First-principles data

Crystal	Space group	System	Theory	Remark	Result	lab value
Ba2SrSeO6	Fm-3m, cubic	-	MN12-SX	-	calculated Eg^dir 4.930 eV	-
ordered Mg0.5Cd0.5Se0.5S0.5	Pmm2, orthorhombic	-	hybrid DFT (HSE06)	-	lowest zone-center optical phonon frequency (negative if imaginary) 39.43 cm^-1	-
Sn3SeS5	P3m1, trigonal	+1.5% biaxial strain in the (0001) plane	PET-MAD-S 1.6+D3(BJ) (machine-learned potential)	-	volume per atom 24 Å³/atom	-
Al4NSb3	I-42m, tetragonal	-	r2SCAN+SOC	-	volume per atom 23 Å³/atom	-
SnPtS3Te	Pm, monoclinic	-	GW (G0W0 from r2SCAN)	-	calculated band gap 1.3 eV	-
TiCo2In	Fm-3m, cubic	-	DFT (PBEsol)	without LO-TO splitting	highest phonon wavenumber at q = 0 (without LO–TO splitting) 235 cm^-1	-
AlB3P2Sb2	Cmm2, orthorhombic	at 6 GPa	hybrid DFT (HSE06)	-	volume per atom 16 Å³/atom	-
SiP	R-3m, rhombohedral	at 1.5 GPa	SevenNet-l3i5+D3(BJ) (machine-learned potential)	without LO-TO splitting	highest phonon wavenumber at q = 0 (without LO–TO splitting) 512 cm^-1	SiP (Cmc21) at ambient pressure: highest zone-centre phonon 554 cm⁻¹ (polarised Raman)
Ti2TaSb	P4/mmm	-	MACE-MPA-0 (machine-learned potential)	-	formation enthalpy -0.3 eV atom⁻¹	-
Ti3NbAl4	Pm, monoclinic	-	r2SCAN+rVV10	-	density of states N(E) averaged over approximately EF ± 0.2 eV 0.562 states/eV per atom	-
Nb3N5	Cmcm, orthorhombic	-	PET-OMat-S (machine-learned potential)	-	formation enthalpy -0.8 eV atom⁻¹	-
Y4C2SbP	P-6m2	-	DFT (PBEsol)	-	density of states N(E) averaged over approximately EF ± 0.2 eV 0.324 states/eV per atom; shear modulus (VRH average) 49.59 GPa; polycrystalline Young's modulus (Hill) 126.6 GPa; C11 148.0 GPa; C12 77.66 GPa; C13 52.91 GPa	-
Mg2Sc6CO	Fm-3m, cubic	-	SevenNet-0 (machine-learned potential)	-	shear modulus (VRH average) 30.76 GPa; polycrystalline Young's modulus (Hill) 84.11 GPa; C11 178.2 GPa; C12 69.14 GPa; C44 20.56 GPa; Poisson's ratio νH in the Hill approximation 0.367	-
rock-salt InN	Fm-3m	-	r2SCAN+D3(BJ)	-	volume per atom 12 Å³/atom	InN (P63mc): volume 15.39 Å³/atom (diffraction)
ZrAl2	P6/mmm	-	hybrid DFT (HSE06)	-	density of states N(E) averaged over approximately EF ± 0.2 eV 0.315 states/eV per atom; mean carrier speed at the Fermi energy 7.702 10⁵ m/s	-
Hg2SeTe	Pmmn	on the lattice of Sn2SeTe	SOGGA11	-	calculated band gap 0.0 eV	-
Cu2Al2SeSTe2	C2	-	DFT (PBEsol)	-	directionally averaged hole effective mass (harmonic mean) 0.303 mₑ; maximum phonon frequency at Γ (simulation cell) 379.9 cm^-1; alloy formation enthalpy from the I212121 parent compounds CuAlSTe and CuAlSeTe -1.791 meV/atom; shear modulus (VRH average) 27.91 GPa; polycrystalline Young's modulus (Hill) 73.54 GPa; Poisson's ratio νH in the Hill approximation 0.317	-
CsNaPH	P3m1, trigonal	at 3 GPa	SG4	-	calculated band gap 1.4 eV	-
ordered LaAl0.5In0.5O3	R-3, rhombohedral	-	hybrid DFT (HSE06)	-	lowest zone-center optical phonon frequency (negative if imaginary) 46.07 cm^-1	-
RuPb2	I4/mcm	-	DFT (PBEsol)	-	θD from the mean sound velocity 224.6 K	-
Ag2GeS2Te	Imm2, orthorhombic	-	DFT-LDA	doubtful: it includes the strain energy of another functional's geometry	formation enthalpy -0.2 eV atom⁻¹	-
BaCuAl2	R-3m, rhombohedral	-	DFT (r2SCAN)	-	density of states N(E) averaged over approximately EF ± 0.2 eV 0.720 states/eV per atom; mean carrier speed at the Fermi energy 4.465 10⁵ m/s; unscreened plasma energy averaged over polarisation directions 4.720 eV; direction-averaged ρλ 13.54 10⁻¹⁶ Ω m²; in-plane ρ0 × λ (⊥ c) 12.13 10⁻¹⁶ Ω m²; (ρλ)_c 17.63 10⁻¹⁶ Ω m²	-
InGaAlPTe3	Cm, monoclinic	-	hybrid DFT (HSE06)	doubtful	directionally averaged hole effective mass (harmonic mean) 0.391 mₑ	-
ordered Ba0.5Ca0.5ZnAl	P-3m1, trigonal	-	DFT (r2SCAN)	-	lowest zone-center optical phonon frequency (negative if imaginary) 62.45 cm^-1	-